First-principles data

* Cr3Si-type Nb3Sb: SCAN (remark: doubtful) D(E) averaged from about 0.2 eV below to about 0.2 eV above E_F 0.433 states/eV per atom
* AlBN2 (Cm, #8), (001)-plane biaxial strain: -1%: r²SCAN+rVV10 average volume per atom 9 Å^3/atom
* AgNCO (R3m, #160), same cell size and shape as NaNCO: PBEsol theoretical minimum direct energy gap 1.701 eV
* AlGaP2 (P-4m2, #115), (001)-plane biaxial strain: +2%: WC average volume per atom 21 Å^3/atom
* Mg2SrN2 (P-3m1, #164), -1.6% axial strain in the [11-20] direction: PBEsol average strain perpendicular to the loading direction 0.371 %
* beta-Sn (I4_1/amd, #141), P = 1.5 GPa: r²SCAN (remark: without LO-TO splitting) highest-frequency Γ mode without LO–TO splitting 134 1/cm; vs observed: Sn (β-Sn, I41/amd): highest zone-centre phonon = 126.6 cm⁻¹ (Γ5 mode, zero-pressure value of fit to pressure data, Raman spectroscopy)
* calcite CaCO3 (R-3c): MACE-MPA-0 (machine-learned potential) average volume per atom 13 Å^3/atom; vs observed: volume = 12.25 Å³/atom (297 K, diffraction)
* fcc La (Fm-3m), +1% biaxial strain in the (001) plane: r²SCAN product of resistivity and electron mean free path in the ab plane 8.052 10⁻¹⁶ Ω m², ρλ product along [001] 8.179 10⁻¹⁶ Ω m², average in-plane stress (tensile positive) 0.291 GPa
* WMoCa2O8 (I-4, #82): PET-OMAD-S (machine-learned potential) transverse sound velocity v_t of the polycrystalline aggregate 2.510 km/s, elastic Debye temperature θ_D 357.9 K
* cubic perovskite CdCsBr3 (Pm-3m, #221): PBEsol (remark: without LO-TO splitting) highest-frequency Γ mode without LO–TO splitting 156 1/cm
* hexagonal close-packed Zr, P = 6 GPa: r²SCAN average volume per atom 22 Å^3/atom; vs observed: Zr (P63/mmc) at ambient pressure: volume = 23.28 Å³/atom (diffraction)
* K4Br3F (Pm-3m, #221): LDA enthalpy of formation -2.1 eV atom⁻¹
* ZnO (F-43m, #216), P = 3 GPa: PET-OMAD-S (machine-learned potential) Voigt–Reuss–Hill shear modulus 35.88 GPa, Hill-averaged Young's modulus 99.97 GPa, c11 179.9 GPa, c12 144.1 GPa, c44 56.92 GPa, Poisson's ratio ν_H in the Hill approximation 0.393; vs observed: ZnO (P63mc) at ambient pressure: Young's modulus = 127 GPa; ZnO (zincite, P63mc) at ambient pressure: shear modulus = 46.3 GPa (298 K, isotropic average, constant electric field), Poisson's ratio = 0.357
* alpha-GeTe (R3m, #160), (0001) biaxial strain, ε_∥ = -3%, ε_⊥ = 0: PET-OMAD-S (machine-learned potential) lowest zone-center optical phonon frequency (negative if imaginary) 82.71 1/cm
* ZnLa (Pm-3m, #221), P = 6 GPa: PBEsol average volume per atom 23 Å^3/atom; vs observed: ZnLa (Pm-3m) at ambient pressure: volume = 26.37 Å³/atom (diffraction)
* antifluorite K2Te, (001) biaxial strain, ε_∥ = +2%, ε_⊥ = 0: r²SCAN CBM effective mass 0.32 m₀
* rutile SnO2, (001) biaxial strain, ε_∥ = +2.25%, ε_⊥ = 0: PBEsol nearest-neighbor distance averaged over all atoms 2.085 angstrom, shortest O–neighbor distance in the first coordination shell 2.085 angstrom, distance from oxygen to the furthest atom in its first coordination sphere 2.120 angstrom
* AgAl (I41/amd): PBEsol average volume per atom 16 Å^3/atom; vs observed: AgAl (R-3m): volume = 17.18 Å³/atom (diffraction)
* Au3RhMg4 (Im-3m, #229): PET-OMAD-S (machine-learned potential) mixing enthalpy with respect to Pm-3m MgRh and Pm-3m MgAu 0.557 meV/atom
* rock-salt CsBr: GW (G0W0@PBEsol) theoretical band gap 6.8 eV; vs observed: CsBr (CsCl type, Pm-3m): band gap = 7.3 eV (mostly low-temperature values)
* TiZrC (R3m, #160): PBEsol c13 72.14 GPa, c33 205.0 GPa, c44 60.48 GPa, Poisson's ratio ν_H in the Hill approximation 0.252, longitudinal wave velocity of the polycrystalline aggregate 6.514 km/s, transverse sound velocity v_t of the polycrystalline aggregate 3.752 km/s
* HgMgSe2 (R3m, #160): HSE06@PBE theoretical band gap 1.1 eV
* LiMgPdSn (F-43m): PET-OMAD-S (machine-learned potential) (remark: without LO-TO splitting) highest-frequency Γ mode without LO–TO splitting 344 1/cm
* hexagonal close-packed Re, (10-10)-plane biaxial strain: +3%: PBEsol D(E) averaged from about 0.2 eV below to about 0.2 eV above E_F 0.841 states/eV per atom, direction-averaged ω_p 7.566 eV, orientationally averaged ρλ figure of merit 5.885 10⁻¹⁶ Ω m², E(ε) − E(0) 54.09 meV/atom, average in-plane stress (tensile positive) 18.72 GPa
* L12 Pt3Sn (Pm-3m), -1% biaxial strain in the (001) plane: r²SCAN D(E) averaged from about 0.2 eV below to about 0.2 eV above E_F 0.268 states/eV per atom, ⟨v_F⟩ 3.397 10⁵ m/s, direction-averaged ω_p 2.373 eV, intraband plasma frequency ω_p (E ∥ ab) 2.472 eV, c-axis unscreened plasma energy 2.164 eV, orientationally averaged ρλ figure of merit 31.84 10⁻¹⁶ Ω m²
* TiZrN2 (R-3m, #166): PBEsol B_0 275 GPa
* D022 Al3Ti, (001)-plane biaxial strain: +0.75%: EAM (force field) (remark: doubtful: it relaxed to a cell whose proportions differ from the given one's by over 8%) lowest zone-center optical phonon frequency (negative if imaginary) 226.2 1/cm
* AlCuPt (Imm2, #44): PBEsol B_0 188 GPa
* Sr2PI (R-3m, #166): PBEsol (remark: without LO-TO splitting) highest-frequency Γ mode without LO–TO splitting 224 1/cm
* Al2PSb (P-4m2, #115): PBEsol hole effective mass (harmonic mean over directions) 0.234 m₀
* GePbC2 (P-4m2, #115): PBEsol+D3(BJ) enthalpy of formation 1.0 eV atom⁻¹
* VHfCSi (P4/mmm, #123): PBEsol enthalpy of formation 0.2 eV atom⁻¹